First-principles data

Task: estimate the DFT (PBEsol) result for TlCdCrI6 (P312).
Answer: electron effective mass m* 0.73 m_0

Task: estimate the B1WC result for C₂F₄ (No. 14) (at 2 GPa).
Answer: computed E_g (direct) 6.657 eV

Task: estimate the DFT (r2SCAN) result for orthorhombic Sr₂Si.
Answer: cell volume per atom 33.4 Å³/atom
In the lab, it shows a volume of 33.35 Å³/atom (diffraction).

Task: estimate the MACE-MPA-0 (machine-learned potential) result for PdPtTe4 (Pca21).
Answer: polycrystalline shear modulus in the Voigt-Reuss-Hill approximation 24.31 GPa, modulus of elasticity (Hill average) 65.01 GPa, Poisson's ratio (Voigt–Reuss–Hill average) 0.337, aggregate compressional wave velocity V_P 3.323 km/s, polycrystalline shear wave velocity 1.648 km/s and Debye temperature derived from elastic moduli 188.1 K